SrAgSF (P4/nmm): theory against experiment

Lattice constant a: calculated: DFT (r2SCAN) 4.07 Å; DFT-PBEsol 4.04 Å | experiment: 4.059 Å
Lattice constant c: calculated: DFT-PBEsol 8.913 Å; DFT (r2SCAN) 9.11 Å | experiment: 9.152 Å